Computed values

With DFT-PBEsol, we obtain for monoclinic O₆Sr₂TiW (space group C2/m) (-1.6% [100] uniaxial strain) a density of states within about 0.2 eV of the Fermi level of 0.274 states/eV per atom, an energy relative to the unstrained cell of 2.317 meV/atom and a uniaxial stress, positive in tension of -3.840 GPa. With DFT-PBEsol, we obtain for tetragonal Co₂PtV₃ (space group P4/mmm) (in the unit cell of V₃Rh₂Pt) an elastic constant C33 of 271.9 GPa, an elastic constant C44 of 92.66 GPa, a Poisson's ratio (Hill average) of 0.292, a longitudinal speed of sound in a polycrystal of 5.234 km/s, a transverse speed of sound in a polycrystal of 2.835 km/s and an elastic Debye temperature of 396.7 K. With DFT-r2SCAN, we obtain for orthorhombic Fe₈Ni₃Pt₂Rh₃ (space group Amm2) (remark: doubtful: it relaxed to a cell whose proportions differ from the given one's by over 8%) a calculated band gap of 0.00 eV. With SevenNet-l3i5 (machine-learned potential), we obtain for FeMg5Cd (space group Ama2) (remark: not the ground state) a volume of 20.4 Å³/atom. With r2SCAN+rVV10, we obtain for rhombohedral C₄Nb₂TaW (space group R3m) a volume of 10.9 Å³/atom. With revTPSS, we obtain for rhombohedral As₂Ga₄NP (space group R3m) (under 5 GPa pressure) a density of states within about 0.2 eV of the Fermi level of 0.059 states/eV per atom. In experiments on Ta3B4 (Immm), a = 3.133 Å (on the paper's own axes). In experiments on unstrained Ta3B4 (Nb3B4 type, Immm), the density is 13.6 g/cm³ (X-ray). With DFT-r2SCAN, we obtain for Ta3B4 (space group Immm) (-0.75% uniaxial strain along [001]) a lattice constant a of 3.140 Å, a lattice constant b of 3.297 Å, a lattice constant c of 13.92 Å, a density of 13.51 g/cm³, a mean distance to the nearest neighbour of 2.060 Å and a shortest distance from B to its first shell of neighbours of 1.787 Å. With DFT-HSE06, we obtain for hexagonal NiO₃Sr (space group P6₃/mmc) an energy of formation of -1.73 eV/atom. Calculations on trigonal HgTe₆Zn₅ (space group P3m1) with SevenNet-l3i5 (machine-learned potential) yield a lowest optical phonon at the zone centre (negative if imaginary) of 19.47 cm⁻¹. With AM05, we obtain for tetragonal NbNi (space group P4/mmm) (in the unit cell of NbPd) a density of states within about 0.2 eV of the Fermi level of 0.988 states/eV per atom, a mean Fermi velocity of 3.904 10⁵ m/s and a largest spin moment on one atom of 0.000 μB. Calculations on tetragonal CuGa₂Pd (space group P4/mmm) with DFT-PBEsol yield a lowest optical phonon at the zone centre (negative if imaginary) of 88.58 cm⁻¹. Calculations on A15 GeMo₃ (space group Pm3̄n) with DFT-r2SCAN yield a bulk modulus of 252 GPa. Calculations on BaAu3Si (space group P4/nmm) with SevenNet-0 (machine-learned potential) yield a volume of 24.0 Å³/atom. With DFT-HSE06, we obtain for tetragonal CsIn₂P (space group I4₁/amd) (remark: doubtful: it includes the strain energy of another functional's geometry) an energy of formation of 0.33 eV/atom. With DFT-HSE06, we obtain for trigonal ordered Hf₀.₈Zr₀.₂Se₁.₆Te₀.₄ (space group P3m1) a calculated band gap of 0.00 eV. Calculations on trigonal Mg₅Se₄Te₂Zn (space group P3m1) with PET-OMat-S (machine-learned potential) yield a bulk modulus of 41 GPa. Calculations on PtNi3Ge2 (space group P-6m2) with N12 yield a volume of 12.6 Å³/atom. Calculations on triclinic Br₅ClCsInPb (space group P1) (under 1.5 GPa pressure) with mTASK yield a calculated band gap of 3.89 eV. With rev-vdW-DF2, we obtain for orthorhombic CuO₃Si (space group Pmma) ((001)-plane biaxial strain: -2.4%, cell clamped out of plane) (remark: not the ground state; doubtful: the gap is so narrow that the bands may be inverted) a hole mass (harmonic mean over directions) of 2.169 m_e. With DFT (LDA), we obtain for tetragonal Co₂Ge₂Ni (space group P4/mbm) (under 10 GPa pressure) a calculated band gap of 0.00 eV. With MACE-MPA-0 (machine-learned potential), we obtain for La2Ag2AlInGa4 (space group Pmm2) a lowest optical phonon at the zone centre (negative if imaginary) of 47.35 cm⁻¹. Calculations on monoclinic Ag₃P₁₁ (space group Cm) (-1% (100) biaxial strain) with DFT-HSE06 yield an onset of strong absorption (10 per μm) of 2.374 eV, a reflectance at 589 nm of 34.55 %, a refractive index at 589 nm of 3.844, an extinction coefficient at 589 nm of 0.166, a refractive index at 193 nm of 1.936 and an extinction coefficient at 193 nm of 2.332. Calculations on monoclinic Bi₂Pd₂SbSn (space group Cm) with PET-MAD-S 1.6 (machine-learned potential) (remark: doubtful: it relaxed to a cell whose proportions differ from the given one's by over 8%) yield a bulk modulus of 57 GPa. Calculations on monoclinic ordered Sc₂P₀.₅As₀.₅Bi (space group P2/m) with WC yield a density of states within about 0.2 eV of the Fermi level of 0.278 states/eV per atom.